DFT results

Q: What does r2SCAN+U give for NiNbSbO6 [No. 102]?
A: The maximum local magnetic moment is 1.71 μ_B, the magnetic polarization J is 0.00 T and the lowest energy among non-FM spin configurations, referenced to FM is -4 meV per magnetic atom.

Task: estimate the r2SCAN+rVV10 result for Ba2BiMgO6 (barium bismuth magnesium oxide) [No. 225].
Answer: maximum local magnetic moment 0.17 μ_B, magnetic polarization J 0.08 T, magnitude of the spin polarization at the Fermi level 100 % and lowest energy among non-FM spin configurations, referenced to FM 9 meV per magnetic atom

Q: What does r²SCAN give for cubic Laves phase YCo2 [Fd-3m]?
A: The maximum local magnetic moment is 1.47 μ_B, the magnetic polarization J is 0.50 T, the magnitude of the spin polarization at the Fermi level is 75 % and the lowest energy among non-FM spin configurations, referenced to FM is 35 meV per magnetic atom.
Measurements on YCo2 (amorphous) find a saturation moment per atom of 1.07 μB (approximate, moment per Co atom).

Task: estimate the r2SCAN+U result for WOF3 [No. 19].
Answer: maximum local magnetic moment 0.42 μ_B, magnetic polarization J 0.00 T and lowest energy among non-FM spin configurations, referenced to FM -3 meV per magnetic atom

Q: What does r2SCAN+U+rVV10 give for Li2CuO3 (lithium copper oxide) [No. 12] (remark: the magnetic order is undecided)?
A: The maximum local magnetic moment is 0.59 μ_B, the magnetic polarization J is 0.24 T, the magnitude of the spin polarization at the Fermi level is 100 % and the lowest energy among non-FM spin configurations, referenced to FM is 4 meV per magnetic atom.

Task: estimate the r²SCAN result for ZnCo2O4 (zinc cobalt oxide) [No. 91].
Answer: maximum local magnetic moment 2.67 μ_B, magnetic polarization J 0.00 T and lowest energy among non-FM spin configurations, referenced to FM -30 meV per magnetic atom

Q: What does GGA-PBEsol give for intermetallic Co3IrGa4 [No. 229] (remark: the magnetic order is undecided)?
A: The maximum local magnetic moment is 0.18 μ_B, the magnetic polarization J is 0.06 T, the magnitude of the spin polarization at the Fermi level is 28 % and the lowest energy among non-FM spin configurations, referenced to FM is 0.0 meV per magnetic atom.

Task: estimate the r2SCAN+U result for ZnNi9O10 (zinc nickel oxide) [No. 2].
Answer: maximum local magnetic moment 1.67 μ_B, magnetic polarization J 0.13 T and lowest energy among non-FM spin configurations, referenced to FM -96 meV per magnetic atom

Q: What does r²SCAN give for Mn3Co4Ge [I4/mmm]?
A: The maximum local magnetic moment is 3.09 μ_B, the magnetic polarization J is 1.65 T, the magnitude of the spin polarization at the Fermi level is 91 % and the lowest energy among non-FM spin configurations, referenced to FM is 105 meV per magnetic atom.

Q: What does r2SCAN+rVV10 give for Zr3Ag [P63/mmc] (remark: the magnetic order is undecided)?
A: The maximum local magnetic moment is 0.26 μ_B, the magnetic polarization J is 0.16 T, the magnitude of the spin polarization at the Fermi level is 18 % and the lowest energy among non-FM spin configurations, referenced to FM is -0.2 meV per magnetic atom.

Q: What does r²SCAN give for V3GeC2 [P63/mmc]?
A: The maximum local magnetic moment is 0.40 μ_B, the magnetic polarization J is 0.00 T, the magnitude of the spin polarization at the Fermi level is 0.00 % and the lowest energy among non-FM spin configurations, referenced to FM is -5 meV per magnetic atom.

Q: What does r2SCAN+rVV10 give for CrVO2(OH)2 [No. 12]?
A: The maximum local magnetic moment is 2.39 μ_B, the magnetic polarization J is 0.00 T and the lowest energy among non-FM spin configurations, referenced to FM is -15 meV per magnetic atom.

Q: What does r2SCAN+U give for CoFeVO4 (cobalt iron vanadium oxide) [No. 76]?
A: The maximum local magnetic moment is 3.72 μ_B, the magnetic polarization J is 0.00 T and the lowest energy among non-FM spin configurations, referenced to FM is -149 meV per magnetic atom.

Task: estimate the r2SCAN+U result for Sr2CuO3 [Immm].
Answer: maximum local magnetic moment 0.53 μ_B, magnetic polarization J 0.00 T and lowest energy among non-FM spin configurations, referenced to FM -175 meV per magnetic atom
Measurements on it find an ordered moment of 0.06 μB (orthorhombic chain cuprate, single crystal, for Cu, muon spin rotation and neutron diffraction).

Task: estimate the r2SCAN+U result for TiO (titanium oxide) [No. 189].
Answer: maximum local magnetic moment 0.56 μ_B, magnetic polarization J 0.00 T, magnitude of the spin polarization at the Fermi level 0.00 % and lowest energy among non-FM spin configurations, referenced to FM -23 meV per magnetic atom

Task: estimate the r2SCAN+U result for LiCo(PO4)F [No. 2].
Answer: maximum local magnetic moment 3.07 μ_B, magnetic polarization J 0.00 T and lowest energy among non-FM spin configurations, referenced to FM -38 meV per magnetic atom

Q: What does r²SCAN give for EuPdIn2 [Cmcm]?
A: The maximum local magnetic moment is 6.80 μ_B, the magnetic polarization J is 0.88 T, the magnitude of the spin polarization at the Fermi level is 43 % and the lowest energy among non-FM spin configurations, referenced to FM is 6 meV per magnetic atom.

Task: estimate the r²SCAN result for Ba4Ru3O15 (barium ruthenium oxide) [No. 36] (remark: the magnetic order is undecided).
Answer: maximum local magnetic moment 0.42 μ_B, magnetic polarization J 0.00 T and lowest energy among non-FM spin configurations, referenced to FM -3 meV per magnetic atom

Task: estimate the r²SCAN result for Ca6FeN5 [C2].
Answer: maximum local magnetic moment 3.47 μ_B, magnetic polarization J 0.00 T and lowest energy among non-FM spin configurations, referenced to FM -13 meV per magnetic atom

Task: estimate the r2SCAN+rVV10 result for Hg2Ta3Se6 (mercury tantalum selenide) [No. 156] (remark: the magnetic order is undecided).
Answer: maximum local magnetic moment 0.38 μ_B, magnetic polarization J 0.10 T, magnitude of the spin polarization at the Fermi level 32 % and lowest energy among non-FM spin configurations, referenced to FM 1 meV per magnetic atom

Task: estimate the r2SCANh result for Magnéli phase Ti5O9.
Answer: maximum local magnetic moment 0.57 μ_B, magnetic polarization J 0.00 T and lowest energy among non-FM spin configurations, referenced to FM -5 meV per magnetic atom

Task: estimate the r²SCAN result for LiCr2Te4 [Fd-3m].
Answer: maximum local magnetic moment 3.13 μ_B, magnetic polarization J 0.34 T, magnitude of the spin polarization at the Fermi level 27 % and lowest energy among non-FM spin configurations, referenced to FM 33.5 meV per magnetic atom

Task: estimate the r2SCAN+U result for Ba8Fe7GaSi4O28 [P2] (remark: the magnetic order is undecided).
Answer: maximum local magnetic moment 3.71 μ_B, magnetic polarization J 0.08 T and lowest energy among non-FM spin configurations, referenced to FM -144 meV per magnetic atom

Task: estimate the r2SCAN+U result for TiW2O6 (titanium tungsten oxide) [No. 136].
Answer: maximum local magnetic moment 0.92 μ_B, magnetic polarization J 0.00 T and lowest energy among non-FM spin configurations, referenced to FM -46 meV per magnetic atom